Computed values

Pt₃La [Pm3̄m] by r²SCAN => volume 18.7 Å³ per atom; vs expt.: volume = 16.91 Å³/atom (diffraction)
alpha-GaLiO₂ by HSE => computed least direct gap 6.08 eV; vs expt.: GaLiO2 (Pna21): band gap = 5.6 eV (powder, optical band gap)
α-GeSe by r2SCAN+rVV10 => volume 23.6 Å³ per atom; vs expt.: volume = 22.91 Å³/atom (diffraction)
Cu₂BaTe₂ [Pnma] by r2SCAN+rVV10 => volume 25.3 Å³ per atom
Al₂Ba₃Si₂H₄ [R3̄m] by r2SCAN+rVV10 => formation energy -0.56 eV per atom
ReRhPd2Pt [P-3m1] by r²SCAN (remark: the magnetic order is undecided) => largest atomic moment 0.28 μB, magnetisation 0.06 T, size of the spin polarisation at Fermi level 19 %, lead of parallel spins over the best other order 0.0 meV per magnetic atom
LaRuP [P4/nmm] by r2SCAN+rVV10 => magnetic moment 0.00 μB per atom
Al₆Mn [Cmcm] by r²SCAN => largest atomic moment 1.63 μB, magnetisation 0.00 T, size of the spin polarisation at Fermi level 0.0 %, lead of parallel spins over the best other order -39 meV per magnetic atom